Simulation summary

Ba₂CoOsO₆ (space group Fm3̄m, no. 225) by DFT (r2SCAN) => net magnetic moment μ 0.52 μ_B/atom
Ta₂Ag₉Ni (space group P4/mmm, no. 123) by r2SCAN+rVV10 => net magnetic moment μ 0.36 μ_B/atom
Cr₃Au₅ (space group Cmmm, no. 65), at 4 GPa by HISS (remark: not the ground state) => net magnetic moment μ 1.71 μ_B/atom
La₂Ni₃MnSi₄ (space group P4̄m2, no. 115), on the lattice of La2Ni3MnGe4 by DFT (PBEsol) => net magnetic moment μ 0.24 μ_B/atom
MnCrB₄ (space group P6/mmm, no. 191) by HSEsol => net magnetic moment μ 0.87 μ_B/atom
μ-Nb₆Co₇ by MS1 => net magnetic moment μ 0.66 μ_B/atom
Hg₃Mn₃Se₂Te₄ (space group P3m1, no. 156) by DFT (PBEsol) => net magnetic moment μ 1.23 μ_B/atom
LaIrNbO₆ (space group P3̄1c, no. 163) by MS-B86bl => net magnetic moment μ 0.11 μ_B/atom
CuC4N6 (space group P42/mnm), on the lattice of MnC4N6 by PBEsol+SOC => net magnetic moment μ 0.09 μ_B/atom
MgVCl₆ (space group R3̄, no. 148) by DFT (PBEsol) => net magnetic moment μ 0.12 μ_B/atom
H6VO3F3 (space group R3m) by hybrid DFT (HSE06) => net magnetic moment μ 0.15 μ_B/atom
FePd₃ (space group P4/mmm, no. 123) by LDA (VWN) => net magnetic moment μ 0.00 μ_B/atom [measured: FePd3 (Pm-3m): saturation moment per atom = 1.147 μB (experimental moment per unit cell)]
Ba3Ta2CrO9 (space group P-3m1), +2% uniaxial strain along [0001] by hybrid DFT (HSE06) => net magnetic moment μ 0.13 μ_B/atom
Rb2NaFeBr6 (space group Fm-3m), on the lattice of Cs2NaFeBr6 by DFT (r2SCAN) => net magnetic moment μ 0.50 μ_B/atom
BaCuCrAs2 (space group I-4m2), spins up-up-down by HISS => net magnetic moment μ 0.19 μ_B/atom
FeS6F2 (space group P-1), spins ferromagnetic by hybrid DFT (HSE06) => net magnetic moment μ 0.44 μ_B/atom